Simulation summary

When Ba3MgO9Sb2 (P63/mmc) is calculated with r2SCANh, the calculated band gap is 4.82 eV.
We ran r²SCAN on TaW7 (P4/mmm) and found that its shear modulus is 147 GPa and its Young's modulus is 381 GPa.
When K2PdS2 (Immm) is calculated with Boltzmann equation in r2SCAN, the share of the lattice thermal conductivity that is tunnelling between modes at 300 K by the Boltzmann equation in r2SCAN is 3.07 %, the ratio of the lattice thermal conductivity in r2SCAN at 300 K in the best direction to that in the worst is 3.71, the lattice thermal conductivity in r2SCAN at 300 K in the worst direction is 1.90 W/(m K), the mean width of the phonons, as a share of their frequency, in r2SCAN at 300 K is 2.1 % and the mean lattice thermal conductivity at 300 K by the Boltzmann equation in r2SCAN is 3.63 W/(m K).
We ran HSE06 on PbGa2O4 (lead gallium oxide) (Ama2) and found that its calculated least direct gap is 4.75 eV.
When the Ce-Pt-Bi compound Ce3Pt3Bi4 (I-43d) is calculated with r²SCAN, the density is 11.88 g/cm³, the energy above competing phases is 32 meV/atom, the cohesive energy is 4.78 eV/atom and the states at Fermi level is 0.96 per eV per atom.
When Sc6Ni2Si (P-62m) is calculated with r²SCAN, the mean ε2 of the transitions between bands from 800 to 2500 nm is 39.6, the mean absorption of a small sphere in water from 700 to 1350 nm is 6.0 μm² per μm³ and the mean absorption of a small sphere in water from 400 to 700 nm is 16.5 μm² per μm³.
When LaNi2Rh3 (P6/mmm) is calculated with r²SCAN, the shear modulus is 74 GPa and the Young's modulus is 194 GPa.
As measured, K2S3 (Cmc21) has a volume of 27.08 Å³/atom (diffraction). When K2S3 (Cmc21) is calculated with r²SCAN, the volume is 27.2 Å³ per atom.